DFT results

| compound | symmetry | case | functional | remark | result | experimental value |
|---|---|---|---|---|---|---|
| B2 YAg | - | - | DFT (r2SCAN) | - | density of states within about 0.4 eV of the Fermi energy 0.654 states/eV per atom | - |
| La2AuZn3 | Pmm2 | - | rMS-RPBEl | - | density of states within about 0.4 eV of the Fermi energy 0.844 states/eV per atom | - |
| Fe2 Ga3 Mn3 Ni3 Ru1 | Imm2, no. 44 | - | r2SCAN+rVV10 | - | density of states within about 0.4 eV of the Fermi energy 0.552 states/eV per atom; spin polarisation in the vicinity of the Fermi level 54.30 %; largest single-site spin moment (m_max) 3.256 Bohr magnetons; enthalpy of mixing ΔH_mix from the F-43m end members MnRuNiGa and MnFeNiGa -3.047 meV atom⁻¹ | - |
| Ga1 In1 O8 W2 | Imm2, no. 44 | at 4.5 GPa | DFT (r2SCAN) | - | density of states within about 0.4 eV of the Fermi energy 0.436 states/eV per atom | - |
| Ag1 O4 S1 | P-1, no. 2 | -3% biaxial strain in the (010) plane | TM | - | density of states within about 0.4 eV of the Fermi energy 0.323 states/eV per atom | - |
| Al1 Ga1 Ti10 | C2/m, no. 12 | - | DFT-PBEsol | - | density of states within about 0.4 eV of the Fermi energy 1.256 states/eV per atom; shear modulus (VRH average) 48.55 GPa; Hill-averaged Young's modulus 128.3 GPa; ω_max(Γ) of the simulation cell 309.9 cm^-1; enthalpy of mixing ΔH_mix from the Cmmm end members Ti5Al and Ti5Ga 0.856 meV atom⁻¹; Hill-averaged Poisson ratio 0.322 | - |
| Mo1 Re1 S8 Sn2 | P3m1, no. 156 | - | mTASK | - | density of states within about 0.4 eV of the Fermi energy 0.171 states/eV per atom | - |
| C3 Ta2 V1 | P4/nmm, no. 129 | on the lattice of Ta2NbC3 | BEEF-vdW | - | density of states within about 0.4 eV of the Fermi energy 0.487 states/eV per atom | - |
| Al1 Co2 Nb1 Ni1 Ti1 | C2/m, no. 12 | - | vdW-DF-cx | - | density of states within about 0.4 eV of the Fermi energy 0.956 states/eV per atom | - |
| AlB2-type YB2 | P6/mmm | - | DFT (LDA) | - | density of states within about 0.4 eV of the Fermi energy 0.357 states/eV per atom | - |
| Mo3 Sn2 V6 Zn1 | Immm, no. 71 | on the lattice of V6Mo3Al2Zn | DFT (r2SCAN) | - | density of states within about 0.4 eV of the Fermi energy 1.067 states/eV per atom | - |
| Ba1 Ga1 Zn3 | I4mm, no. 107 | - | HSEsol | - | density of states within about 0.4 eV of the Fermi energy 0.467 states/eV per atom; shear modulus (VRH average) 28.72 GPa; Hill-averaged Young's modulus 72.58 GPa; second-order elastic constant C11 108.0 GPa; second-order elastic constant C12 10.19 GPa; second-order elastic constant C13 38.83 GPa | - |
| spinel MgV2O4 | Fd-3m | +3% biaxial strain in the (001) plane | r2SCAN-L | not the ground state | density of states within about 0.4 eV of the Fermi energy 0.451 states/eV per atom; spin polarisation in the vicinity of the Fermi level 97.82 %; largest single-site spin moment (m_max) 1.833 Bohr magnetons | MgV2O4 (Fd-3m): ordered moment = 0.47 μB (for V, the component along c, at a low temperature, by neutron diffraction, on a single crystal) |
| Cu1 Ga1 Te2 | Cm, no. 8 | - | PBEsol+D3 | - | density of states within about 0.4 eV of the Fermi energy 0.204 states/eV per atom | - |
| Co1 Rh5 | P4/mmm, no. 123 | at 6 GPa | DFT (LDA) | - | density of states within about 0.4 eV of the Fermi energy 1.387 states/eV per atom; largest single-site spin moment (m_max) 1.169 Bohr magnetons | - |
| Bi1 In4 Sb2 Se1 | I-42m, no. 121 | - | DFT (r2SCAN) | - | density of states within about 0.4 eV of the Fermi energy 0.278 states/eV per atom; ω_max(Γ) of the simulation cell 165.3 cm^-1; enthalpy of mixing ΔH_mix from the I-42m end members In4Sb3Se and In4Bi3Se -2.049 meV atom⁻¹ | - |
| La6 N4 S1 Te1 | C2/m, no. 12 | - | DFT (r2SCAN) | - | density of states within about 0.4 eV of the Fermi energy 0.254 states/eV per atom | - |
| Ba3 Se1 | R-3m, no. 166 | - | DFT-PBEsol | - | density of states within about 0.4 eV of the Fermi energy 1.310 states/eV per atom | - |
| Ba4 Ni1 Pt1 | P2/m, no. 10 | - | r2SCAN+rVV10 | - | density of states within about 0.4 eV of the Fermi energy 0.629 states/eV per atom; enthalpy of mixing ΔH_mix from the R-3m end members Ba2Pt and Ba2Ni 3.637 meV atom⁻¹ | - |
| HfNb3AuIn | P1 | - | HSE12s | - | density of states within about 0.4 eV of the Fermi energy 0.631 states/eV per atom | - |
| Ti2NbW3N6 | R3 | - | vdW-DF-cx | - | density of states within about 0.4 eV of the Fermi energy 0.331 states/eV per atom | - |
| As6 Hf4 Pb1 Sn1 | I-42m, no. 121 | on the lattice of Hf4PbGeAs6 | hybrid DFT (HSE06) | - | density of states within about 0.4 eV of the Fermi energy 0.332 states/eV per atom | - |
| Mo3 N6 W1 Zr2 | P312, no. 149 | - | MGGAC | - | density of states within about 0.4 eV of the Fermi energy 0.310 states/eV per atom | - |
| δ-YH2 | Fm-3m | - | r2SCAN+D3(BJ)-ATM | - | density of states within about 0.4 eV of the Fermi energy 0.213 states/eV per atom; Drude plasma energy ħω_p averaged over directions 4.772 eV; ρ0λ averaged over transport directions 14.97 10⁻¹⁶ Ω m² | YH2 (Fm-3m): plasma energy = 4.45 eV (film, ellipsometry) |
| V2MoW | Pmmm | - | hybrid DFT (HSE06) | - | density of states within about 0.4 eV of the Fermi energy 0.732 states/eV per atom; ω_max(Γ) of the simulation cell 311.7 cm^-1; enthalpy of mixing ΔH_mix from the Cmmm end members VMo and VW 0.507 meV atom⁻¹ | - |
| Ge3 La2 S6 | R3m, no. 160 | - | HISS | - | density of states within about 0.4 eV of the Fermi energy 0.207 states/eV per atom | - |
| Hf4 S2 Se5 Te1 | P3m1, no. 156 | - | rVV10 | - | density of states within about 0.4 eV of the Fermi energy 0.203 states/eV per atom; shear modulus (VRH average) 22.48 GPa; Hill-averaged Young's modulus 55.69 GPa; second-order elastic constant C11 109.8 GPa; second-order elastic constant C12 23.13 GPa; second-order elastic constant C13 11.54 GPa | - |
| Au1 Mg1 N1 Ni2 | P4/mmm, no. 123 | - | WC | - | density of states within about 0.4 eV of the Fermi energy 0.666 states/eV per atom | - |
| Mo1 S4 Zr1 | Pm, no. 6 | - | rVV10 | - | density of states within about 0.4 eV of the Fermi energy 0.614 states/eV per atom; ω_max(Γ) of the simulation cell 367.8 cm^-1 | - |
| Cl2 Cs2 F3 Zn1 | Cmmm, no. 65 | - | hybrid DFT (HSE06) | - | density of states within about 0.4 eV of the Fermi energy 0.324 states/eV per atom; shear modulus (VRH average) 11.69 GPa; Hill-averaged Young's modulus 30.05 GPa; ω_max(Γ) of the simulation cell 481.8 cm^-1; Hill-averaged Poisson ratio 0.285; isotropic aggregate VP 3.111 km/s | - |
| Mo4W | P-1 | - | optB88-vdW | - | density of states within about 0.4 eV of the Fermi energy 0.654 states/eV per atom | - |
| Ag4 Ca1 Sr5 Zn2 | C2/m, no. 12 | at 2 GPa | DFT-PBEsol | - | density of states within about 0.4 eV of the Fermi energy 0.715 states/eV per atom | - |